Q: What does GAM give for PdNiZnIn(110) surface [F-43m] (10.9 Å thick film)?
A: The density of states N(E) averaged over approximately E<sub>F</sub> ± 0.2 eV is 0.539 states/eV per atom.

Task: estimate the MACE-MPA-0 (machine-learned potential) result for a neutral Cl vacancy (V<sub>Cl</sub>) (site 3 of 3) in RbCrCl<sub>3</sub> [C2/c] (40-atom supercell, referenced to the pure elements) (remark: not the ground state).
Answer: formation energy E<sub>f</sub> 2.76 eV

Q: What does HSE06 give for neutral interstitial O (O<sub>i</sub>) in ordered Ga<sub>0.875</sub>Al<sub>0.125</sub>As<sub>0.25</sub>Sb<sub>0.75</sub> [Cm] (32-atom supercell)?
A: The theoretical maximum gap around the Fermi energy is 0.895 eV and the theoretical energy separation between the highest filled and lowest empty states is 0.895 eV.

Measurements on bulk UO3 (P21) find a band gap of 2.17 eV (experimental value quoted from Idriss).
Q: What does PBEsol+U give for uranyl oxide(100) surface [P2<sub>1</sub>2<sub>1</sub>2<sub>1</sub>] (13.0 Å thick film)?
A: The theoretical direct band gap is 2.486 eV.

Task: estimate the r2SCAN+rVV10 result for rosiaite-type manganese(II) antimonate(11-20) surface (7.8 Å thick film).
Answer: total magnetic moment per atom 0.56 μB per atom

Q: What does r²SCAN give for TaMo3Ge4Si4 [Pm]?
A: The unit-cell edge length a is 6.249 Å, the unit-cell edge length b is 3.389 Å and the length of lattice vector c is 8.588 Å.

Task: estimate the HSE12s result for Ni<sub>5</sub>As<sub>2</sub>(110) surface [Ibam] (10.3 Å thick film).
Answer: density of states N(E) averaged over approximately E<sub>F</sub> ± 0.2 eV 0.346 states/eV per atom

Q: What does r²SCAN give for a Te atom occupying an In lattice site (Te<sub>In</sub>) in chalcopyrite copper indium selenide [I-42d] (1 in every 8 substituted)?
A: The substitution energy E<sub>sub</sub> is 3.00 eV.